Computed values

crystal; symmetry; case; method; remark; least direct gap by G0W0 from r2SCAN [eV]; excess of the least direct gap over the band gap by G0W0 from r2SCAN [eV]; experiment
zinc-blende cadmium sulfide; F-43m, no. 216; -; G0W0@r²SCAN; -; 2.31; 0.00; band gap 2.42 eV (sphalerite, 298 K)
ordered Mg0.8Hg0.2Se; R3m, no. 160; -; G0W0@r²SCAN; -; 2.02; 0.00; -
Sc2Se2S; C2/m, no. 12; start: r²SCAN; G0W0@r²SCAN; -; 2.79; 0.82; -
AgInSiSe4; I-4, no. 82; -; G0W0@r²SCAN; -; 2.59; 0.11; -
strontium bismuth oxide SrBiO3; P21/c, no. 14; -; G0W0@r²SCAN; -; 2.12; 0.82; -
Tm2O3 (thulium oxide); Ia-3, no. 206; -; G0W0@r²SCAN; 4f levels left out; 6.32; 0.02; band gap 5.48 eV (optical spectra)
zinc tantalum oxide Zn3Ta2O8; C2/c, no. 15; start: r²SCAN; G0W0@r²SCAN; -; 5.87; 0.05; band gap 4.5 eV (powder, UV-Vis diffuse reflectance)
Sr2PbO4 (strontium orthoplumbate); Pbam, no. 55; -; G0W0@r²SCAN; -; 3.07; 0.10; optical gap 1.75 eV (roughly, at room temperature, by diffuse reflectance, on a powder)
brownmillerite-type Sr2In2O5; -; -; G0W0@r²SCAN; -; 2.84; 0.00; -
SrIn2O4; Pnma; -; G0W0@r²SCAN; -; 3.92; 0.05; band gap 3.8 eV (orthorhombic, powder, UV-vis diffuse reflectance)
Zn2As2O7 (zinc pyroarsenate); C2/c, no. 15; -; G0W0@r²SCAN; -; 5.29; 0.14; -
Rb2S3 (rubidium trisulfide); Cmc21, no. 36; -; G0W0@r²SCAN; -; 3.43; 0.05; -
orthorhombic perovskite scandium aluminate; -; -; G0W0@r²SCAN; -; 7.85; 0.15; -
Cd4Te2SeS; I-4, no. 82; -; G0W0@r²SCAN; -; 1.69; 0.00; -
bismuth scandium oxide Bi3ScO6; Ia-3, no. 206; start: r²SCAN; G0W0@r²SCAN; -; 3.52; 0.00; -
Tl2S3; Cmc21; -; G0W0@r²SCAN; -; 1.53; 0.02; -
HgAs2O6; P-31m, no. 162; -; G0W0@r²SCAN; -; 3.82; 0.76; -
SrBi2O6; P-31m; -; G0W0@r²SCAN; -; 3.33; 0.22; -
hexagonal yttrium indium oxide; P63cm, no. 185; -; G0W0@r²SCAN; -; 4.33; 0.34; -
anti-bixbyite beryllium nitride; -; -; G0W0@r²SCAN; -; 5.41; 0.00; Be3N2 (Ia-3): band gap 3.8 eV (film, ellipsometry)
CdAu2SiSeS3; Cm, no. 8; -; G0W0@r²SCAN; -; 2.05; 0.28; -
Zn2Sb2O7; Fd-3m; -; G0W0@r²SCAN; -; 3.84; 0.25; -
Ba8Sb4O17; Cm, no. 8; -; G0W0@r²SCAN; -; 3.94; 0.20; -
chalcopyrite AgInS2; I-42d; -; G0W0@r²SCAN; -; 1.55; 0.00; band gap 1.87 eV (300 K)
Hf3O3N2; Cmcm, no. 63; -; G0W0@r²SCAN; -; 5.17; 0.18; -
potassium strontium iodide K2Sr3I8; C2/m, no. 12; -; G0W0@r²SCAN; -; 6.73; 0.04; -
Cs4AsH; C2/c, no. 15; -; G0W0@r²SCAN; -; 0.97; 0.06; -
pyrochlore cadmium pyroantimonate; -; -; G0W0@r²SCAN; -; 2.91; 0.15; -
double perovskite Ba2LuNbO6; -; -; G0W0@r²SCAN; -; 4.93; 0.00; -
Sr-Ca-Sn compound SrCaSn; Pnma, no. 62; start: r²SCAN; G0W0@r²SCAN; -; 0.84; 0.00; -
Ra8Bi4O17; Cm; -; G0W0@r²SCAN; -; 2.33; 0.06; -
hexagonal lithium peroxide; P63/mmc, no. 194; start: r²SCAN; G0W0@r²SCAN; -; 6.15; 0.00; optical gap 3.0 eV (powder, 295 K, UV/Vis diffuse reflectance)